Computed values

1. Y2O3 [P-421c], +2.4% biaxial strain in the (110) plane, other dimensions held: TPSS (remark: doubtful) hole mass (harmonic mean over directions) 3.486 m_e
2. cubic K₂SiF₆ [Fm-3m], biaxially strained by +1% in the (111) plane: HSE06@PBE computed band gap 10.37 eV; vs observed: unstrained K2SiF6 (Fm-3m): optical gap 9.6 eV (powder, 7.3 K, exciton peak in synchrotron VUV luminescence excitation spectrum)
3. PtSiCSn [R3m], at 8 GPa: r2SCAN+rVV10 volume 14.5 Å³/atom
4. tetragonal RuNiAl₂ [P4/mmm], biaxially strained by -1.6% in the (001) plane: MACE-MPA-0 (machine-learned potential) lowest optical phonon at the zone centre (negative if imaginary) 157.4 cm⁻¹
5. trirutile ZnTa₂O₆, -2.4% [110] uniaxial strain: GGA-PBE computed smallest direct gap 2.749 eV; vs observed: unstrained ZnTa2O6 (Pbcn): band gap 4.36 eV
6. monoclinic In₅Al₃N₈ [C2/m], biaxially strained by +0.5% in the (010) plane: r²SCAN volume 11.1 Å³/atom
7. rhombohedral BaZnF₄ [R-3m]: PBE+D3(BJ) computed band gap 3.60 eV
8. InGaN2 [P3m1]: GW (G0W0@PBE) computed band gap 1.10 eV; vs observed: In0.5Ga0.5N (alloy, wurtzite, P63mc): band gap 1.75 eV (film, 295 K, optical absorption)
9. B2 RuAl, +0.8% [001] uniaxial strain: GGA-PBE (remark: without LO-TO splitting) highest zone-center phonon frequency 308 cm-1
10. monoclinic TiIrSe₄ [P2/m]: rVV10 density of states within about 0.2 eV of the Fermi level 0.535 states/eV per atom
11. SnGeSeTe, nanosheet, -0.8% in-plane uniaxial strain perpendicular to the shortest lattice vector: rSCAN (remark: doubtful) electron affinity 3.16 eV
12. orthorhombic Cd₃ZnPbSeTe₄ [C222], at the lattice parameters of Cd₃ZnHgSeTe₄: HSE06@PBE computed band gap 0.59 eV
13. orthorhombic Li₂AgVO₄ [Pmn2₁]: PBE+U volume 12.5 Å³/atom
14. rhombohedral NaLiTaVO₆ [R3], biaxially strained by +2.4% in the (11-20) plane: WC computed smallest direct gap 2.117 eV
15. CuAl2-type Zr₂Rh, biaxially strained by -1.5% in the (001) plane: r²SCAN density of states within about 0.2 eV of the Fermi level 1.176 states/eV per atom, energy relative to the unstrained cell 6.698 meV/atom, mean in-plane stress, positive in tension -3.817 GPa
16. orthorhombic ZrFe₆Si₆ [Cmmm], +2.25% [1-100] uniaxial strain: PET-OMat-S (machine-learned potential) volume 12.4 Å³/atom
17. cubic WO₃, uniaxial ε_[111] = +2.4%, ε⊥ = 0: GGA-PBEsol lowest optical phonon at the zone centre (negative if imaginary) -292.9 cm⁻¹
18. monoclinic Li₂CoNiO₄ [C2/m]: GGA-PBEsol shortest distance from Ni to another atom 1.926 Å
19. cubic MgTi₂O₄ [Fd-3m], under 5 GPa: revPBE density of states within about 0.4 eV of the Fermi level 0.565 states/eV per atom
20. hexagonal ZrWN₂ [P-6m2]: GGA-PBE volume 12.9 Å³/atom
21. monoclinic Pt₄Ni₄Ge₃Sn₅ [Pm]: MACE-MPA-0 (machine-learned potential) volume 18.0 Å³/atom
22. monoclinic Nd₂Fe₁₄Ga₃C₂ [C2/m]: GGA-PBE formation energy -0.10 eV/atom
23. TaNb2N3 [I4/mmm]: GGA-PBE density of states within about 0.2 eV of the Fermi level 0.459 states/eV per atom
24. tetragonal Ba₂PbZrO₆ [P4/mmm]: MACE-MPA-0 (machine-learned potential) lowest optical phonon at the zone centre (negative if imaginary) -60.67 cm⁻¹